First-principles data

According to MACE-MPA-0+D3(BJ) (machine-learned potential), Sr₂TiPbO₆ in Fm3̄m has a G_VRH of 72.51 GPa, a Hill-averaged Young's modulus of 186.1 GPa, an elastic tensor component C11 of 267.6 GPa, an elastic tensor component C12 of 81.12 GPa, an elastic tensor component C44 of 61.24 GPa and a VRH Poisson's ratio of 0.283. According to PET-OMat-S (machine-learned potential), PbSnGe2 in P3m1 has a G_VRH of 22.62 GPa, a Hill-averaged Young's modulus of 57.22 GPa, an elastic tensor component C11 of 74.99 GPa, an elastic tensor component C12 of 24.23 GPa, an elastic tensor component C13 of 21.83 GPa and an elastic tensor component C33 of 78.81 GPa. According to DFT-PBEsol, tetragonal MgF₂ has a G_VRH of 51.57 GPa, a Hill-averaged Young's modulus of 132.3 GPa, an elastic tensor component C11 of 136.2 GPa, an elastic tensor component C12 of 92.49 GPa and an elastic tensor component C13 of 64.43 GPa. Experimentally, it has a shear modulus of 54.7 GPa, a Young's modulus of 138.5 GPa (tetragonal), a C11 of 140 GPa (single crystal, at 273 or 293 K), a C12 of 88 GPa (single crystal) and a C13 of 64.17 GPa (single crystal, 300 K). At the PET-OMAD-S (machine-learned potential) level, Ag₂Hg in I4/mmm shows a G_VRH of 21.46 GPa, a Hill-averaged Young's modulus of 59.73 GPa, an energy relative to the P6/mmm phase of -67.03 meV per atom, a VRH Poisson's ratio of 0.391, a longitudinal wave speed c_L in a polycrystal of 3.062 km/s and a polycrystalline shear wave velocity of 1.294 km/s. At the MACE-MPA-0 (machine-learned potential) level, TaMo₃C₄ in Pm3̄m (in the TaV₃C₄ lattice) shows a G_VRH of 226.6 GPa, a Hill-averaged Young's modulus of 591.5 GPa, an elastic tensor component C11 of 1030 GPa, an elastic tensor component C12 of 244.1 GPa and an elastic tensor component C44 of 154.0 GPa. According to PET-OMAD-S (machine-learned potential), Rb3BrI2 in P4/mmm has a G_VRH of 7.89 GPa, a Hill-averaged Young's modulus of 19.96 GPa, an elastic tensor component C11 of 31.37 GPa, an elastic tensor component C12 of 5.46 GPa, an elastic tensor component C13 of 5.84 GPa and an elastic tensor component C33 of 30.72 GPa. At the SevenNet-0 (machine-learned potential) level, Zr3Sn3N8 in R-3m shows a G_VRH of 66.92 GPa, a Hill-averaged Young's modulus of 179.3 GPa, an elastic tensor component C11 of 274.7 GPa, an elastic tensor component C12 of 135.3 GPa, an elastic tensor component C13 of 141.0 GPa and an elastic tensor component C33 of 292.2 GPa. At the SevenNet-0 (machine-learned potential) level, MgMn₃Se₄ in P4̄m2 shows a G_VRH of 12.14 GPa, a Hill-averaged Young's modulus of 33.74 GPa, an ω_max(Γ) of the simulation cell of 244.4 cm^-1, a VRH Poisson's ratio of 0.390, a longitudinal wave speed c_L in a polycrystal of 4.119 km/s and a polycrystalline shear wave velocity of 1.752 km/s. According to SevenNet-l3i5 (machine-learned potential), Mg₂Pt in P6₂22 has a G_VRH of 20.11 GPa, a Hill-averaged Young's modulus of 55.52 GPa, an elastic tensor component C11 of 111.1 GPa, an elastic tensor component C12 of 63.04 GPa, an elastic tensor component C13 of 57.12 GPa and an elastic tensor component C33 of 118.3 GPa. According to GFN1-xTB (tight binding), SnSi₇ in Pm has a G_VRH of 39.28 GPa, a Hill-averaged Young's modulus of 101.5 GPa, a VRH Poisson's ratio of 0.292, a H_V (empirical estimate) of 5.931 GPa, a longitudinal wave speed c_L in a polycrystal of 6.849 km/s and a polycrystalline shear wave velocity of 3.713 km/s. According to PET-OMat-S (machine-learned potential), EuNaInHg in P4/nmm has a G_VRH of 12.22 GPa, a Hill-averaged Young's modulus of 31.50 GPa, an elastic tensor component C11 of 44.52 GPa, an elastic tensor component C12 of 9.21 GPa, an elastic tensor component C13 of 20.31 GPa and an elastic tensor component C33 of 34.69 GPa. At the PET-OMat-S+D3(BJ) (machine-learned potential) level, ScSb₃Se₂Te₄ in Pm shows a G_VRH of 20.00 GPa and a Hill-averaged Young's modulus of 50.73 GPa. According to PET-OMat-S (machine-learned potential), Sc₂TlBi₃ in P6̄m2 has a G_VRH of 4.49 GPa, a Hill-averaged Young's modulus of 12.88 GPa, an elastic tensor component C11 of 40.72 GPa, an elastic tensor component C12 of 36.55 GPa, an elastic tensor component C13 of 26.46 GPa and an elastic tensor component C33 of 40.35 GPa. According to PET-OMat-S (machine-learned potential), AuRuV₂O₇ in C2 has a G_VRH of 40.28 GPa and a Hill-averaged Young's modulus of 105.3 GPa. At the PBE+SOC level, TlCl in Fm3̄m shows a G_VRH of 6.91 GPa, a Hill-averaged Young's modulus of 18.44 GPa, an elastic tensor component C11 of 36.72 GPa, an elastic tensor component C12 of 9.30 GPa and an elastic tensor component C44 of 4.21 GPa. Measurements on TlCl (Pm-3m) find a shear modulus of 9 GPa and a Young's modulus of 24 GPa. At the MACE-MPA-0 (machine-learned potential) level, HfZrN2 in P4/mmm shows a G_VRH of 124.4 GPa, a Hill-averaged Young's modulus of 322.9 GPa, an elastic tensor component C11 of 418.9 GPa, an elastic tensor component C12 of 224.9 GPa, an elastic tensor component C13 of 151.0 GPa and an elastic tensor component C33 of 507.8 GPa. According to MACE-MPA-0 (machine-learned potential), KAsO₂ in R3̄m has a G_VRH of 45.46 GPa, a Hill-averaged Young's modulus of 114.5 GPa, an elastic tensor component C11 of 166.8 GPa, an elastic tensor component C12 of 55.25 GPa, an elastic tensor component C13 of 41.14 GPa and an elastic tensor component C33 of 119.1 GPa. At the Stillinger-Weber (force field) level, HgZnSe2 in P63mc (on the lattice of HgZnS2) shows a G_VRH of 23.58 GPa, a Hill-averaged Young's modulus of 65.10 GPa, an elastic tensor component C11 of 105.4 GPa, an elastic tensor component C12 of 68.95 GPa, an elastic tensor component C13 of 84.74 GPa and an elastic tensor component C33 of 165.2 GPa. According to PET-OMAD-S (machine-learned potential), AuSn₂ in Fm3̄m has a G_VRH of 3.29 GPa, a Hill-averaged Young's modulus of 9.69 GPa, an elastic tensor component C11 of 83.44 GPa, an elastic tensor component C12 of 55.65 GPa and an elastic tensor component C44 of 0.45 GPa. Measurements on AuSn2 (Pbca) find a Young's modulus of 103 GPa (nanoindentation). According to MACE-MPA-0 (machine-learned potential), SnGeSi₂O₈ in Pm has a G_VRH of 140.2 GPa and a Hill-averaged Young's modulus of 349.2 GPa. At the PET-OMat-S (machine-learned potential) level, ErSbO₄ in I4̄m2 shows a G_VRH of 49.73 GPa, a Hill-averaged Young's modulus of 133.5 GPa, an elastic tensor component C11 of 274.5 GPa, an elastic tensor component C12 of 53.39 GPa, an elastic tensor component C13 of 98.48 GPa and an elastic tensor component C33 of 220.1 GPa. According to DFT (LDA), In₃P₂Sb in P3m1 has a G_VRH of 27.33 GPa, a Hill-averaged Young's modulus of 71.11 GPa, an elastic tensor component C11 of 100.1 GPa, an elastic tensor component C12 of 41.88 GPa, an elastic tensor component C13 of 34.97 GPa and an elastic tensor component C33 of 112.3 GPa. At the MACE-MPA-0 (machine-learned potential) level, CdTi₄P₄S in I4/mmm shows a G_VRH of 19.83 GPa, a Hill-averaged Young's modulus of 53.96 GPa, an elastic tensor component C11 of 84.66 GPa, an elastic tensor component C12 of 40.42 GPa, an elastic tensor component C13 of 38.14 GPa and an elastic tensor component C33 of 220.6 GPa. According to MACE-MPA-0 (machine-learned potential), GeTiO3 in Pm-3m has a G_VRH of 59.92 GPa, a Hill-averaged Young's modulus of 159.5 GPa, an elastic tensor component C11 of 271.9 GPa, an elastic tensor component C12 of 99.64 GPa, an elastic tensor component C44 of 46.82 GPa and a VRH Poisson's ratio of 0.331.